Simulation summary

Calculations on Fe3Al2VO8 (C2/m) with DFT (r2SCAN) yield a largest spin moment on one atom of 3.840 μB.
Calculations on Na2Mn6AgO12 (P-3) with PBE+U yield a largest spin moment on one atom of 3.710 μB.
With HSE06@PBE, we obtain for HfSi2N4 (Pm) (keeping the GeSi2N4 lattice) a theoretical smallest direct gap of 3.497 eV.
Calculations on MnFePtNi (Cmmm) with AM05 (remark: doubtful: it includes the strain energy of another functional's geometry) yield a formation energy of 0.0 eV/atom.
With DFT (PBEsol), we obtain for ZnO (F-43m) (-3% uniaxial strain along [111]) an energy relative to the unstrained cell of 5.612 meV/atom and a uniaxial stress, positive in tension of -4.772 GPa.
Calculations on RuCoIrPtSi8 (Pmm2) (-2.4% (001) biaxial strain) with DFT (PBE) yield a density of states within about 0.4 eV of the Fermi level of 0.367 states/eV per atom.
Calculations on ordered In0.5Ga0.25Al0.25P (Cm) (keeping the In2GaAlAs4 lattice) with r2SCAN+D3(BJ) yield a hole mass (harmonic mean over directions) of 0.183 m_e.
With vdW-DF-cx, we obtain for RuCoSi4 (R-3m) (at 16 GPa) a density of states within about 0.4 eV of the Fermi level of 0.354 states/eV per atom.
With PET-MAD-S 1.6 (machine-learned potential), we obtain for WN (P63mc) (-3.6% (0001) biaxial strain) a lowest optical phonon at the zone centre (negative if imaginary) of 84.62 cm⁻¹.
With DFT (LDA), we obtain for CuInO2 (P63/mmc) (remark: without LO-TO splitting) a highest zone-center phonon frequency of 745 cm-1. In the lab, CuInO2 (3-layer polytype, R-3m) shows a highest zone-centre phonon of 678 cm⁻¹ (powder, Raman).
With MACE-MPA-0 (machine-learned potential), we obtain for CaTiO2Te (P3m1) a shear modulus (Hill average) of 25.46 GPa, a Young's modulus (Hill average) of 68.87 GPa, an elastic constant C11 of 99.92 GPa, an elastic constant C12 of 78.03 GPa, an elastic constant C13 of 53.59 GPa and an elastic constant C33 of 129.9 GPa.
Calculations on ordered Hf0.5Zr0.5Se2 (C2/m) ([010], [001] shear strain component = +6.75%) with PBE+D3(BJ) yield a theoretical band gap of 0.0 eV.
With PET-MAD-S 1.6 (machine-learned potential), we obtain for Zn2AsBr (P3m1) (-1.5% (11-20) biaxial strain) a volume of 25 Å³/atom.
Calculations on ordered W0.25Mo0.75S1.75Se0.25 (P3m1) with PBE+D3(BJ) yield a volume of 18 Å³/atom.
With DFT (PBE), we obtain for ZrSiO4 (Pmc21) a formation energy of -3.0 eV/atom. When ZrSiO4 (I41/amd) is measured, the formation enthalpy is -2035 kJ/mol (powder, 298 K, oxide melt solution calorimetry).
Calculations on Ga5AlSb6 (P3m1) (+0.75% (11-20) biaxial strain) with DFT (r2SCAN) yield a strain normal to the (11-20) plane of -0.385 %.